BeTiB (P-6m2, #187) by GGA-PBEsol (remark: doubtful: it includes the strain energy of another functional's geometry) => formation energy -0.56 eV atom⁻¹
(11-20)-oriented Al<sub>2</sub>NP surface (R3m, #160), 6.9 Å film by r²SCAN (remark: doubtful: it includes the strain energy of another functional's geometry) => surface energy σ 0.59 J m-2
(110)-oriented chalcopyrite AgInS<sub>2</sub> surface (I-42d, #122), 6.3 Å film by r²SCAN => CBM depth below vacuum 4.28 eV
SnGeSiN<sub>4</sub> (P2<sub>1</sub>/m, #11) by GGA-PBE => a-axis length 8.214 Å, cell parameter along the b axis 3.145 Å, lattice parameter c 8.309 Å, ρ<sub>calc</sub> 4.898 g/cm³, average nearest-neighbor distance ⟨d<sub>NN</sub>⟩ 1.819 Å, conventional-cell β 119.5 deg
HfZrSe2Te2 (C2/m) by GGA-PBE => DOS near E<sub>F</sub> (about ±0.2 eV) 0.195 states/eV per atom
KNa<sub>2</sub>AsO<sub>4</sub> (I-42m, #121), Si at the As position (Si<sub>As</sub>), 1 in 4 by PBEsol0 => theoretical widest band gap in the vicinity of the Fermi level 4.491 eV, theoretical HOMO-LUMO gap 0.000 eV, total spin magnetic moment of the cell 1 μB, max. atomic spin moment m<sub>s</sub> 0.209 μB
ordered Ba<sub>0.25</sub>Sr<sub>0.75</sub>F<sub>2</sub> (C2/m, #12) by GGA-PBE (remark: doubtful: it includes the strain energy of another functional's geometry) => formation energy -3.90 eV atom⁻¹
alpha-GeTe (R3m) by r²SCAN => theoretical widest band gap in the vicinity of the Fermi level 0.414 eV, theoretical HOMO-LUMO gap 0.414 eV; vs observed: band gap = 0.6 eV (distorted rock salt)
Ta3NbC4 (Pm-3m) by GGA-PBE => alloy formation enthalpy from the Fm-3m parent compounds TaC and NbC -2.604 meV/atom, largest normal-mode wavenumber at the simulation cell's Brillouin-zone center 604.5 1/cm
WP<sub>2</sub> (Cmc2<sub>1</sub>, #36), S at the P position (S<sub>P</sub>) (4-fold site), 1 in 24 by GGA-PBEsol => a-axis length 3.149 Å, cell parameter along the b axis 11.14 Å, lattice parameter c 4.953 Å, average nearest-neighbor distance at the doped site 2.163 Å, change in average atomic volume 0.003 %
ordered SnSe<sub>0.5</sub>S<sub>1.5</sub>, neutral antisite S on the Sn sublattice (S<sub>Sn</sub>) (next to 4 S and 2 Se) in a sheet, 36-atom cell by HSE06@PBE => CBM depth below vacuum 5.13 eV
SnSSe (P3m1), sheet, 1 layer by DFT-LDA => cleaving energy 0.20 J m-2
AlB2-type ZrB2 (P6/mmm), (11-20) surface, 7.9 Å film by r²SCAN+rVV10 => DOS near E<sub>F</sub> (about ±0.2 eV) 0.396 states/eV per atom
ordered W<sub>0.4</sub>Mo<sub>0.6</sub>N (P-6m2, #187) by WC => DOS near E<sub>F</sub> (about ±0.4 eV) 0.548 states/eV per atom
(111)-oriented Nb surface, 13.2 Å film by GGA-PBE => workfunction 3.95 eV; vs observed: work function = 4.37 eV (single crystal, (111) face, recommended from several methods)
LuF3 (P-3m1), (10-10) surface, 13.2 Å film by GGA-PBEsol => CBM depth below vacuum 1.98 eV
AuIn<sub>2</sub>Sn<sub>2</sub> (Fmm2, #42) by PET-OMAD-S (machine-learned potential) (remark: doubtful) => bulk modulus B<sub>0</sub> 54 GPa
Al<sub>3</sub>N<sub>2</sub>P (P3m1, #156), Sc at the Al position (Sc<sub>Al</sub>) (site 3 of 6), 1 in 18 by LAK => DOS near E<sub>F</sub> (about ±0.4 eV) 0.025 states/eV per atom
(001)-oriented Mo<sub>2</sub>Fe surface (Fmmm, #69), 6.4 Å film by EAM (force field) => surface energy σ 2.41 J m-2
Ti, (11-20) film, about 9 Å thick, with Ta for the outermost Ti by GGA-PBE => average nearest-neighbor distance ⟨d<sub>NN</sub>⟩ 2.765 Å, vertical distance between the top and bottom atoms 6.964 Å, d<sub>NN</sub> between a substituted site and the rest of the film 2.750 Å
LiCoMnO<sub>4</sub> (Imma, #74) by GGA-PBE => max. atomic spin moment m<sub>s</sub> 2.479 μB
ordered CsSnCl<sub>1.5</sub>Br<sub>1.5</sub> (Amm2, #38) by PET-MAD-S 1.6 (machine-learned potential) => largest normal-mode wavenumber at the simulation cell's Brillouin-zone center 245.6 1/cm
Ti<sub>3</sub>InN<sub>4</sub> (Pm-3m, #221), neutral antisite Ti on the In sublattice (Ti<sub>In</sub>), 32-atom cell by DFT-LDA => DOS near E<sub>F</sub> (about ±0.4 eV) 0.391 states/eV per atom
(10-10)-oriented Sc<sub>2</sub>InN<sub>3</sub> surface (P-3m1, #164), 8.4 Å film by rev-vdW-DF2 => CBM depth below vacuum 3.78 eV
Ga5P2As2Sb (Cm) by DFT-LDA => conduction-band effective mass 0.04 m_0
ordered W<sub>0.5</sub>Mo<sub>0.5</sub>S<sub>1.25</sub>Te<sub>0.75</sub> (Cm, #8) by PBE+D3(BJ) (remark: doubtful) => conduction-band effective mass 0.63 m_0
(100)-oriented ordered RuGe<sub>0.5</sub>Si<sub>0.5</sub> surface (P2<sub>1</sub>, #4), 14.3 Å film by GGA-PBEsol => surface energy σ 2.06 J m-2
Mg<sub>2</sub>Ag (I4/mmm, #139) by GGA-PBEsol => second-order elastic constant C<sub>13</sub> 48.75 GPa, second-order elastic constant C<sub>33</sub> 52.63 GPa, second-order elastic constant C<sub>44</sub> 53.56 GPa, isotropic Poisson ratio (VRH) 0.285, speed of sound (longitudinal, polycrystalline) 4.465 km/s, polycrystalline transverse sound velocity 2.449 km/s
(110)-oriented fluorite CdF<sub>2</sub> surface (Fm-3m, #225), 7.5 Å film by HSE06@PBE => theoretical minimum direct band gap 5.373 eV; vs observed: bulk CdF2 (Fm-3m): smallest direct gap = 8.4 eV
Ge3Si3N8 (C2), neutral Cu interstitial, 28-atom cell, from the pure elements by GGA-PBEsol => E<sub>f</sub> 6.19 eV
(100)-oriented GaAl<sub>2</sub>P<sub>3</sub> surface (Imm2, #44), 3.9 Å film by BLYP+D3(BJ) => ionization potential 5.48 eV
(100)-oriented CoPtGeSi surface (Pmn2<sub>1</sub>, #31), 5.2 Å film by MACE-MPA-0 (machine-learned potential) => surface energy σ 1.54 J m-2